[r²SCAN] FeIr3 in I-43m, along: 1 0 0: ideal strength in ⟨100⟩ tension = 35.5 GPa, tensile strain at maximum stress = 16 %
[r2SCAN+rVV10] NbS4 in P-1, non-spin-polarized: formation energy from the elements = -0.71 eV/atom
[r²SCAN] yttrium disulfide (YS2) in P21/c: D_calc = 3.67 g/cm^3, energy relative to competing phases = 16 meV per atom, cohesive energy of the solid = 5.33 eV/atom [observed: YS2 (phase not stated): density 4.35 g/cm³ (x-ray)]
[r²SCAN] FePt3 in I4/mmm: atomic volume = 14.7 Å^3/atom [observed: FePt3 (Pm-3m): volume 14.42 Å³/atom (diffraction)]
[PBEsol+DMFT at 600 K with a fixed double counting, paramagnetic] ScCoGa in P-62m, double counting: fixed, bands: pbesol, kelvin: 600: DMFT gap in the paramagnetic phase = 0.0 eV, DMFT mass enhancement = 1.58, DMFT Sommerfeld coefficient per mole of formula units = 6.9 mJ/(mol K²), maximum single-axis long-lived local moment of the paramagnetic phase from DMFT = 0.37 Bohr magnetons, maximum instantaneous local moment along a single axis (DMFT) = 1.50 Bohr magnetons
[G0W0 from r2SCAN] ReSi18N30H11 in P1, start: r²SCAN: G0W0-corrected r2SCAN minimum direct band gap = 2.82 eV, smallest vertical gap minus band gap by single-shot GW on r2SCAN orbitals = 0.00 eV
[r²SCAN] LaNb3Ga2B4 in P2/c: formation energy from the elements = -0.79 eV/atom
[r2SCAN+U] BaLaFe3O7 in Cmm2: stabilization energy of the most stable spin configuration found, collinear or not, relative to the trial's own configuration = 10.4 meV per magnetic atom, energy gain of noncollinear order at fixed geometry = 10.6 meV per magnetic atom, angle between the nearest non-collinear spins = 126 deg, energy gain of noncollinear order over the lowest collinear state = 9.6 meV per magnetic atom, E(lowest coplanar or collinear) − E(noncoplanar) = 0.0 meV per magnetic atom, stabilisation of the most favourable collinear or non-collinear magnetic structure with respect to FM = 186 meV per magnetic atom
[r²SCAN] WSi2B2 in Aea2, (100) face: electron work function = 5.10 eV
[r2SCAN+DMFT at 600 K with a fixed double counting] MoMn3C in Pm-3m, double counting: fixed, bands: r2scan, kelvin: 600: DMFT magnetic-ion character of the band-edge states (lesser of the two edge values, 0 if there is no gap or a broad band defines it) = 0.00 %
[r²SCAN] EuPtTiTe5 in P21/m: D_calc = 7.23 g/cm^3, energy relative to competing phases = 56 meV per atom, cohesive energy of the solid = 3.89 eV/atom, electronic DOS g(E_F) = 0.44 per eV per atom
[r2SCAN+rVV10] YBiIrSe5 in P-1: formation energy from the elements = -0.91 eV/atom
[r²SCAN] LuVRu4Sn2 in P4/mmm, (113) surface: electron work function = 3.93 eV
[r²SCAN] TaPt in Pmma (remark: the magnetic order is undecided): magnetic moment = 0.00 μB per atom
[PET-MAD, harmonic, on a structure that the potential relaxed and DFT didn't] TaPt2B in P-3m1: lowest Γ-point optical phonon frequency from a machine-learned potential (negative if imaginary) = 21 cm⁻¹, MLIP highest zone-center phonon frequency without the non-analytical correction = 730 cm⁻¹, MLIP-predicted frequency of the softest cell-doubling mode (negative for an unstable mode) = 11 cm⁻¹, most negative phonon frequency (MLIP, 0 if no imaginary modes) = 0 cm⁻¹, MLIP maximum phonon frequency = 730 cm⁻¹, average vibrational frequency calculated with a machine-learned force field = 236 cm⁻¹
[r²SCAN] LiFeCr4S8 in P-1: magnetic moment = 0.50 μB per atom
[r²SCAN] Ca2CoFe2N3 in Cc: D_calc = 4.49 g/cm^3, energy relative to competing phases = 83 meV per atom, cohesive energy of the solid = 4.65 eV/atom
[DD-r2SCANH with spin-orbit coupling] barium monoxide (BaO) in P63mc: computed band gap = 4.62 eV [observed: BaO (Fm-3m): band gap 4.2 eV (single crystal)]
[r²SCAN] FeCo2B in Pnma: modulus of rigidity = 112 GPa, Young's modulus (Y) = 290 GPa
[r2SCAN+rVV10] NbMn2 in I4/mmm, (102) face: E_surf = 2.34 J/m2
[derived from the RPA on the spins' coupling (on r2SCAN+U's orbitals)] Hf2MoO6 in P-1: ΔE_RPA = E(FM) − E(lowest antiparallel order) = 0.0 meV per magnetic atom
[r2SCAN+rVV10] Ni6GaAs5 in Pmmn: magnetic moment = 0.00 μB per atom
[r²SCAN] CoNiAl3 in P3m1: magnetic moment = 0.00 μB per atom
[r²SCAN] AuPO3 in Pnna: compression modulus = 23 GPa